Rb2CuCrCl6 (P-3m1), spins 120° spiral; r2SCAN; maximum site-projected spin moment: 2.731 Bohr magnetons; magnetic energy difference ΔE vs. the FM-start calculation: -0.003 meV per Cr atom
spinel Ni$_2$GeO$_4$; DD-r2SCANH; maximum site-projected spin moment: 1.717 Bohr magnetons; 50th-percentile optical transition energy: 10.23 eV [measured: ordered moment = 2.2 μB (spinel, for Ni, neutron diffraction)]
Sn$_2$NiF$_6$ (P-3), spins alternating (10-11) planes; B3LYP; maximum site-projected spin moment: 1.770 Bohr magnetons
UNI (P4/nmm); HSE06+D3(BJ); maximum site-projected spin moment: 1.586 Bohr magnetons
RbFeGaF6 (P312), +3.6% shear strain between [0001] and [1-100]; LDA+U; maximum site-projected spin moment: 3.783 Bohr magnetons
Pu$_2$SOF$_2$ (P-4m2), P-4m2 order with 33% unlike pairs; r2SCAN; maximum site-projected spin moment: 4.608 Bohr magnetons
FePO$_4$ (C2); LC-ωPBE; maximum site-projected spin moment: 4.219 Bohr magnetons [measured: FePO4 (Pnma): ordered moment = 4.15 μB (for Fe, at 2 K, by neutron diffraction, on a powder)]
Mn$_2$Ag$_2$AsS$_6$ (C2); r2SCAN (remark: doubtful: the cells may differ in a second way, such as a distortion that only some of them made, so their differences needn't come from the stated change); maximum site-projected spin moment: 3.745 Bohr magnetons
LiMn3Zn2O8 (C2/c); PBE+U; maximum site-projected spin moment: 3.860 Bohr magnetons
RbCr$_5$S$_8$ (C2/m), +0.5% biaxial strain in the (001) plane; HSE06; maximum site-projected spin moment: 3.090 Bohr magnetons
C$_4$H$_{12}$Br$_4$FeP (F-43m), +2% biaxial strain in the (001) plane, other dimensions held; DSH; maximum site-projected spin moment: 4.367 Bohr magnetons
Ba$_3$Fe$_2$SnO$_9$ (P-3m1); PBEsol+SOC; maximum site-projected spin moment: 3.159 Bohr magnetons; maximum magnitude of the site-projected orbital moment: 0.016 Bohr magnetons
MnB$_2$GeO$_6$ (R-3), spins ferromagnetic; optB88-vdW; maximum site-projected spin moment: 4.548 Bohr magnetons
GdAgS2 (I41md); PBEsol+SOC; maximum site-projected spin moment: 6.703 Bohr magnetons; maximum magnitude of the site-projected orbital moment: 0.040 Bohr magnetons
FeInO$_4$ (P2$_1$/c), on the lattice of RuInO4; HSE06; maximum site-projected spin moment: 3.233 Bohr magnetons
CsGdO2 (P63/mmc); PBEsol; maximum site-projected spin moment: 6.771 Bohr magnetons
MnMoAs$_2$ (Pmn2$_1$), spins 90° spiral; PBEsol; maximum site-projected spin moment: 2.324 Bohr magnetons; E − E(FM start): 171.5 meV per Mn atom; DOS within ~0.4 eV of E$_F$: 0.759 states/eV per atom
CrGaF$_6$ (P-3); PBEsol; maximum site-projected spin moment: 2.722 Bohr magnetons; total-energy difference E − E(ordered R-3): -2.945 meV per atom
Na$_3$Li$_3$Zn$_2$NiO$_6$ (P31m); PBEsol+SOC; maximum site-projected spin moment: 1.440 Bohr magnetons; maximum magnitude of the site-projected orbital moment: 0.366 Bohr magnetons
BiMn$_2$F$_9$ (P-3m1); optB88-vdW; maximum site-projected spin moment: 3.673 Bohr magnetons
MnCN$_2$ (R-3m); PBEsol+SOC; maximum site-projected spin moment: 4.295 Bohr magnetons; maximum magnitude of the site-projected orbital moment: 0.001 Bohr magnetons
trigonal BaMoPO6 (P312, No. 149); r2SCAN; maximum site-projected spin moment: 0.836 Bohr magnetons
TiCo (Pm-3m), -3.6% uniaxial strain along [111]; PBEsol+SOC (remark: doubtful); maximum site-projected spin moment: 0.645 Bohr magnetons
cubic double perovskite Sr$_2$CrTaO$_6$, spins ferromagnetic; PBEsol; maximum site-projected spin moment: 2.629 Bohr magnetons
BaSrCrNbO$_6$ (F-43m), spins alternating (001) planes; DD-RSH-CAM; maximum site-projected spin moment: 2.895 Bohr magnetons
NiCo$_2$HfO$_6$ (R3), +0.8% biaxial strain in the (0001) plane; PBEsol; maximum site-projected spin moment: 1.444 Bohr magnetons; elastic strain energy: 1.162 meV per atom; average in-plane stress (σ$_{xx}$ + σ$_{yy}$)/2 (tensile > 0): 2.423 GPa
NdAlH$_6$ (R-3m); LDA (remark: not the ground state); maximum site-projected spin moment: 3.032 Bohr magnetons
Sr$_2$CoN$_2$O$_8$ (C2/m), at 4 GPa; PBEsol; maximum site-projected spin moment: 0.919 Bohr magnetons
KNaPuCl6 (Cm), +2% biaxial strain in the (001) plane; PBEsol; maximum site-projected spin moment: 4.280 Bohr magnetons; elastic strain energy: 0.317 meV per atom; average in-plane stress (σ$_{xx}$ + σ$_{yy}$)/2 (tensile > 0): 0.188 GPa
NiBiF$_5$ (C2/c), spins 90° spiral; PBEsol; maximum site-projected spin moment: 1.650 Bohr magnetons; magnetic energy difference E − E(FM start): -20.91 meV per Ni atom
Mn2O3 (R-3c); HSE06; maximum site-projected spin moment: 3.532 Bohr magnetons [measured: Mn2O3 (Pbca): ordered moment = 3.3 μB (for Mn, 2 K, neutron powder diffraction)]
CaMgV4O10 (Amm2); r2SCAN+rVV10; maximum site-projected spin moment: 0.784 Bohr magnetons